First-principles data

We ran MACE-MPA-0 (machine-learned potential) on TaNbSe5 (space group Cm) (remark: doubtful: it relaxed to a cell whose proportions differ from the given one's by over 8%) and found that its VRH shear modulus G is 11.43 GPa and its Hill-averaged Young's modulus is 29.47 GPa.
We ran PBE on Ga3PAs2 (space group I-4m2) (using the In3PAs2 cell parameters) (remark: doubtful) and found that its VRH shear modulus G is 27.58 GPa, its Hill-averaged Young's modulus is 54.01 GPa, its elastic stiffness coefficient c11 is 55.53 GPa, its elastic stiffness coefficient c12 is -4.70 GPa, its elastic stiffness coefficient c13 is 0.66 GPa and its elastic stiffness coefficient c33 is 51.33 GPa.
When SnSiC2 (space group P3m1) is calculated with PET-MAD-S 1.6 (machine-learned potential), the VRH shear modulus G is 119.3 GPa, the Hill-averaged Young's modulus is 290.9 GPa, the elastic stiffness coefficient c11 is 337.1 GPa, the elastic stiffness coefficient c12 is 101.4 GPa, the elastic stiffness coefficient c13 is 63.95 GPa and the elastic stiffness coefficient c33 is 422.3 GPa.
When silicon-III is calculated with PBEsol (remark: doubtful), the VRH shear modulus G is 60.86 GPa, the Hill-averaged Young's modulus is 149.5 GPa, the Poisson's ratio (Voigt–Reuss–Hill average) is 0.229, the empirical-model Hv is 9.189 GPa, the longitudinal wave velocity of the polycrystalline aggregate is 8.165 km/s and the S-wave velocity of the polycrystalline material is 4.844 km/s. When Si (Fd-3m) is measured, the shear modulus is 66.2 GPa, the Young's modulus is 160 GPa (298 K), the longitudinal speed of sound is 8490 m/s, or 8.49 km/s (typical value) and the transverse speed of sound is 5.32 km/s (298 K, quasi-isotropic). When Si (diamond, Fd-3m) is measured, the Poisson's ratio is 0.22 (single crystal) and the Knoop hardness is 1150 kgf/mm² (300 K).
We ran PBEsol on Al2PAs (space group P3m1) and found that its VRH shear modulus G is 42.59 GPa, its Hill-averaged Young's modulus is 108.4 GPa, its elastic stiffness coefficient c11 is 144.5 GPa, its elastic stiffness coefficient c12 is 51.29 GPa and its elastic stiffness coefficient c13 is 42.05 GPa.
We ran PET-OMAD-S+D3(BJ) (machine-learned potential) on InGaAlSb3 (space group Cm) and found that its VRH shear modulus G is 23.83 GPa, its Hill-averaged Young's modulus is 62.01 GPa, its Poisson's ratio (Voigt–Reuss–Hill average) is 0.301, its empirical-model Hv is 3.598 GPa, its longitudinal wave velocity of the polycrystalline aggregate is 3.937 km/s and its S-wave velocity of the polycrystalline material is 2.100 km/s.
When Mg2BiSb3O12 (space group Cmm2) is calculated with PBEsol, the VRH shear modulus G is 86.18 GPa, the Hill-averaged Young's modulus is 219.5 GPa, the Poisson's ratio (Voigt–Reuss–Hill average) is 0.274, the longitudinal wave velocity of the polycrystalline aggregate is 6.557 km/s and the S-wave velocity of the polycrystalline material is 3.660 km/s.
When SiGe (space group P63/mmc) is calculated with PET-OMat-S (machine-learned potential), the VRH shear modulus G is 14.36 GPa, the Hill-averaged Young's modulus is 39.83 GPa, the relative energy E_rel (reference: Pm structure) is 363.4 meV/atom, the Poisson's ratio (Voigt–Reuss–Hill average) is 0.387, the longitudinal wave velocity of the polycrystalline aggregate is 4.144 km/s and the S-wave velocity of the polycrystalline material is 1.778 km/s.
We ran MACE-MPA-0 (machine-learned potential) on W7Co (space group Im-3m) and found that its VRH shear modulus G is 119.1 GPa, its Hill-averaged Young's modulus is 315.9 GPa, its elastic stiffness coefficient c11 is 434.8 GPa, its elastic stiffness coefficient c12 is 236.5 GPa, its elastic stiffness coefficient c44 is 134.7 GPa and its Poisson's ratio (Voigt–Reuss–Hill average) is 0.326.
We ran PET-OMAD-S (machine-learned potential) on B20 cobalt monosilicide (using the CoGe cell parameters) and found that its VRH shear modulus G is 76.03 GPa, its Hill-averaged Young's modulus is 184.6 GPa, its elastic stiffness coefficient c11 is 184.7 GPa, its elastic stiffness coefficient c12 is 68.95 GPa, its elastic stiffness coefficient c44 is 91.27 GPa and its Poisson's ratio (Voigt–Reuss–Hill average) is 0.214. Experiment gives unstrained CoSi (P213) a C11 of 345.3 GPa (single crystal, 300 K), a C12 of 131.3 GPa (single crystal, 300 K) and a C44 of 115.9 GPa (single crystal, 300 K).
We ran PW91 on NaCl-type tin selenide and found that its VRH shear modulus G is 30.19 GPa, its Hill-averaged Young's modulus is 75.51 GPa, its elastic stiffness coefficient c11 is 127.4 GPa, its elastic stiffness coefficient c12 is 12.01 GPa, its elastic stiffness coefficient c44 is 18.96 GPa and its Poisson's ratio (Voigt–Reuss–Hill average) is 0.251. In the lab, SnSe (α, Pnma) shows a shear modulus of 16 GPa, a Young's modulus of 39 GPa and a Poisson's ratio of 0.22.
We ran GFN1-xTB (tight binding) on Ge3C (space group P3m1) and found that its VRH shear modulus G is 35.85 GPa, its Hill-averaged Young's modulus is 95.58 GPa, its elastic stiffness coefficient c11 is 133.5 GPa, its elastic stiffness coefficient c12 is 78.96 GPa, its elastic stiffness coefficient c13 is 60.59 GPa and its elastic stiffness coefficient c33 is 198.1 GPa.
We ran PBE on ZnSnN2 (space group P-4m2) (remark: doubtful) and found that its VRH shear modulus G is 64.22 GPa, its Hill-averaged Young's modulus is 166.1 GPa, its elastic stiffness coefficient c11 is 254.8 GPa, its elastic stiffness coefficient c12 is 55.23 GPa, its elastic stiffness coefficient c13 is 106.4 GPa and its elastic stiffness coefficient c33 is 167.5 GPa.
When CuCo2Ni (space group P-6m2) is calculated with PET-OMat-S (machine-learned potential), the VRH shear modulus G is 75.08 GPa, the Hill-averaged Young's modulus is 198.6 GPa, the elastic stiffness coefficient c11 is 308.1 GPa, the elastic stiffness coefficient c12 is 156.6 GPa, the elastic stiffness coefficient c13 is 104.3 GPa and the elastic stiffness coefficient c33 is 330.5 GPa.
When Ba2YBiO6 (space group P4/mmm) is calculated with MACE-MPA-0+D3(BJ) (machine-learned potential), the VRH shear modulus G is 65.48 GPa, the Hill-averaged Young's modulus is 164.5 GPa, the elastic stiffness coefficient c11 is 196.9 GPa, the elastic stiffness coefficient c12 is 95.87 GPa, the elastic stiffness coefficient c13 is 49.74 GPa and the elastic stiffness coefficient c33 is 227.4 GPa.
We ran SevenNet-0 (machine-learned potential) on HfNbN2 (space group P-6m2) and found that its VRH shear modulus G is 95.70 GPa, its Hill-averaged Young's modulus is 258.8 GPa, its elastic stiffness coefficient c11 is 368.5 GPa, its elastic stiffness coefficient c12 is 231.2 GPa, its elastic stiffness coefficient c13 is 231.4 GPa and its elastic stiffness coefficient c33 is 541.1 GPa.